DFT results

formula & symmetry & theory & average volume per atom [Å³ per atom] & experimental value \\
\hline
MnPt2AsF3 & P-1 & r²SCAN+rVV10 & 16.1 & - \\
La$_4$Co$_3$Ru & R-3m, #166 & r²SCAN & 27.1 & - \\
NbGa3B2 & P-1 & r²SCAN & 14.4 & - \\
Nd2Pd3Sb4 & Cmce & r²SCAN+rVV10 & 22.4 & - \\
CrP4 & P21/c & r²SCAN+rVV10 & 16.0 & - \\
TiCoNi$_2$Sb$_4$ & P3m1, #156 & r²SCAN+rVV10 & 18.8 & - \\
NbCuSiSb & Pmmn & r²SCAN+rVV10 & 17.1 & - \\
cubic barium zirconate & Pm-3m, #221 & r²SCANh & 14.8 & volume 14.73 Å³/atom (diffraction) \\
Na$_2$HgGe & Cmcm, #63 & r²SCAN+rVV10 & 24.7 & - \\
Ni$_2$IrO$_5$ & P-1, #2 & HSE & 10.5 & - \\
TaCoAs2 & P63/mmc & r²SCAN+rVV10 & 15.3 & - \\
Ag2PtMoTe6 & P3m1 & r²SCAN+rVV10 & 26.7 & - \\